Computed values

PBEsol run on Ni12Pt2MoCr (Cmmm), strained +4.5% in shear between [001] and [010] finished: mean nearest-neighbour (NN) spacing = 2.456 Å, smallest first-neighbour distance of chromium = 2.480 Å, maximum distance from Cr to its first-shell neighbors = 2.564 Å
HSE06 run on NbHfCS (P-3m1) finished: density of states within about 0.4 eV of the Fermi energy = 0.253 states/eV per atom
PET-MAD-S 1.6 (machine-learned potential) run on PdIr4Hf5 (P4/mmm) (remark: without LO-TO splitting) finished: highest Γ-point phonon frequency = 166 1/cm
r2SCAN run on divanadium carbide (V2C) (P-3m1) finished: mass density = 5.848 g/cm^3, mean nearest-neighbour (NN) spacing = 2.021 Å, a-axis length = 2.880 Å, c lattice constant = 4.502 Å, average of the 3 shortest interatomic distances from the V site = 2.021 Å [lab value: density 5.75 g/cm³ (Mo2C type, x-ray), a = 2.906, c = 4.597 Å (Mo2C type, pseudohexagonal)]
LDA run on TiIrCuIn (F-43m), +1.6% biaxial strain in the (111) plane finished: density of states within about 0.2 eV of the Fermi energy = 0.835 states/eV per atom, Fermi-surface average of vF = 2.888 10⁵ m/s, total energy per atom referenced to zero strain = 5.981 meV atom⁻¹, mean in-plane stress σ∥ (positive = tensile) = 4.519 GPa
r2SCAN run on ordered Mg0.25Cd0.5Hg0.25S (I-42m), ε_[100] = +0.8%, uniaxial finished: harmonic mean of the directional hole effective masses = 0.484 m_0, 50th-percentile optical transition energy = 6.089 eV, total energy per atom referenced to zero strain = 0.128 meV atom⁻¹, stress along the uniaxial loading direction (positive for tension) = 0.223 GPa
r2SCAN+rVV10 run on potassium manganese chloride (KMnCl3) (Pm-3m), (111)-plane biaxial strain: -3%, cell clamped out of plane finished: calculated VBM–CBM gap = 3.54 eV
rev-vdW-DF2 run on PtSeTe (P3m1) finished: density of states within about 0.2 eV of the Fermi energy = 0.460 states/eV per atom
PBEsol run on MgZn2S3 (C222) finished: mean atomic volume = 20.3 Å^3/atom
PBEsol run on ZrSi3O8 (Cmmm) finished: mass density = 4.638 g/cm^3, mean nearest-neighbour (NN) spacing = 1.815 Å, a-axis length = 6.024 Å, cell length b = 6.300 Å, c lattice constant = 5.726 Å, average of the 6 shortest interatomic distances from the Zr site = 2.036 Å
PBEsol run on Zn4N (Pm-3m) finished: a-axis length = 4.102 Å, mass density = 6.628 g/cm^3, mean nearest-neighbour (NN) spacing = 2.221 Å
PBEsol run on Sn2Ta6As (P-62m) (remark: without LO-TO splitting) finished: highest Γ-point phonon frequency = 297 1/cm
r2SCAN run on In2AlGa5P6As2 (Pm) finished: mass density = 4.395 g/cm^3, mean nearest-neighbour (NN) spacing = 2.397 Å, a-axis length = 6.878 Å, cell length b = 3.972 Å, c lattice constant = 13.21 Å, lattice angle β of the conventional cell = 100.0 °
PET-OMAD-S+D3(BJ) (machine-learned potential) run on In4PAs3 (Amm2) finished: Hill shear modulus = 26.38 GPa, polycrystalline Young's modulus (Hill) = 69.28 GPa, Poisson's ratio (Hill) = 0.313, empirically predicted hardness HV = 3.984 GPa, longitudinal wave speed cL in a polycrystal = 4.173 km/s, polycrystalline transverse sound velocity = 2.177 km/s
r2SCAN run on HfCoNiSi3 (R3m) finished: ΔHf = -0.49 eV per atom
PBEsol run on inverse Heusler Mn2CoGe (F-43m), -0.75% biaxial strain in the (001) plane (remark: doubtful) finished: mean atomic volume = 11.2 Å^3/atom
sX-LDA run on β-CuPd finished: mean atomic volume = 13.1 Å^3/atom [lab value: volume 13.34 Å³/atom (diffraction)]
r2SCAN run on barium digermanide (BaGe2) (P6/mmm), using the BaSi2 cell parameters finished: calculated VBM–CBM gap = 0.00 eV [lab value: unstrained BaGe2 (orthorhombic, Pnma): band gap 1.0 eV]
r2SCAN run on Pt7Ag (Fm-3m) finished: mass density = 19.83 g/cm^3, mean nearest-neighbour (NN) spacing = 2.794 Å, a-axis length = 7.902 Å, average of the 12 shortest interatomic distances from the Pt site = 2.794 Å
r2SCAN+D3(BJ) run on HfPtVS6 (P312) (remark: doubtful) finished: density of states within about 0.2 eV of the Fermi energy = 0.263 states/eV per atom
Stillinger-Weber (force field) run on Hg7Se5Te2 (R3m), +1.5% biaxial strain in the (0001) plane, other dimensions held finished: total energy per atom referenced to zero strain = 4.442 meV atom⁻¹, mean in-plane stress σ∥ (positive = tensile) = 1.567 GPa
BEEF-vdW run on CdSiAsP (I212121) finished: ΔHf = -0.14 eV per atom
Stillinger-Weber (force field) run on ordered Zn0.375Cd0.625Se0.5Te0.5 (Cm) finished: Hill shear modulus = 25.71 GPa, polycrystalline Young's modulus (Hill) = 66.66 GPa, Poisson's ratio (Hill) = 0.296, longitudinal wave speed cL in a polycrystal = 3.933 km/s, polycrystalline transverse sound velocity = 2.116 km/s, Debye temperature ΘD from the average sound velocity = 229.9 K
r2SCAN run on LiPt5 (P4/mmm) finished: density of states within about 0.2 eV of the Fermi energy = 1.273 states/eV per atom, Hill shear modulus = 56.99 GPa, polycrystalline Young's modulus (Hill) = 150.2 GPa, second-order elastic constant C11 = 327.6 GPa, second-order elastic constant C12 = 95.31 GPa, second-order elastic constant C13 = 108.4 GPa